A nanosheet of GeBi2STe3 was studied in HSE, where its calculated band gap Eg equals 0.52 eV. cubic perovskite AlBiO3 (Pm-3m) was studied in r²SCAN, where its E_form equals -2.19 eV atom⁻¹. Hf2Au (#139) (-0.75% biaxial strain in the (001) plane) was studied in GGA-PBEsol, where its average DOS within approximately ±0.2 eV of the Fermi level equals 0.360 states/eV per atom, its avg. Fermi velocity vF equals 5.068 10⁵ m/s, its energy difference ΔE with respect to the unstrained lattice equals 0.998 meV per atom and its average in-plane stress (σxx + σyy)/2 (tensile > 0) equals -1.133 GPa. Pb4SSe3 (#25) (started as Pmm2) was studied in MS2 (remark: doubtful), where its electron effective mass equals 0.15 m0. As measured, Ge (Fd-3m) has a volume of 22.64 Å³/atom (298 K, diffraction). Within GFN1-xTB (tight binding), simple cubic germanium (#221) is found to have an average volume per atom of 19.8 Å³/atom. In experiments on TiFe2 (P63/mmc), the volume is 13.00 Å³/atom (diffraction). Within GGA-PBEsol, TiFe2 (#12) (remark: not the ground state) is found to have an average volume per atom of 12.0 Å³/atom. KTiOSe (Pmm2) (-1.5% biaxial strain in the (100) plane) was studied in GGA-PBEsol, where its net magnetic moment μ equals 0.25 Bohr magnetons per atom. Sn2CTe6 (C222) (at 2 GPa) was studied in GGA-PBE, where its a-axis length equals 6.617 Å, its b-axis length equals 14.29 Å, its lattice parameter c equals 7.735 Å, its ρ equals 4.610 g cm⁻³, its mean NN distance equals 2.466 Å and its shortest Te–neighbor distance in the first coordination shell equals 2.193 Å. Within GGA-PBEsol, a nanosheet of Sb2Te2S is found to have an IP of 5.08 eV. Within LAK, ThZn2 (#191) (+1.2% shear strain between [1-100] and [11-20]) (remark: doubtful) is found to have an avg. Fermi velocity vF of 3.523 10⁵ m/s. Zn6STe5 (#8) (-1% biaxial strain in the (010) plane) was studied in GGA-PBE, where its distance from tellurium to the furthest atom in its first coordination sphere equals 2.682 Å and its perpendicular strain ε⊥ along the (010) normal equals 0.799 %. W2Mo2Se5Te3 (#156) (-2% uniaxial strain along [11-20]) was studied in rev-vdW-DF2, where its energy difference ΔE with respect to the unstrained lattice equals 4.644 meV per atom and its applied uniaxial stress (σ > 0 for tension) equals -3.357 GPa. alpha-lithium aluminate (#166) (+1% biaxial strain in the (11-20) plane) was studied in GGA-PBEsol, where its energy difference ΔE with respect to the unstrained lattice equals 1.699 meV per atom and its average in-plane stress (σxx + σyy)/2 (tensile > 0) equals 3.284 GPa. Within GGA-PBE, In2PSb (#156) (remark: without LO-TO splitting) is found to have a highest-frequency Γ mode without LO–TO splitting of 279 1/cm. When SrNbO3 (Pnma) is measured, the volume is 13.07 Å³/atom (diffraction). Within DFT-LDA, cubic perovskite SrNbO3 is found to have an average volume per atom of 12.7 Å³/atom. FeCoPtNi (#25) was studied in PET-OMat-S (machine-learned potential), where its average volume per atom equals 12.4 Å³/atom.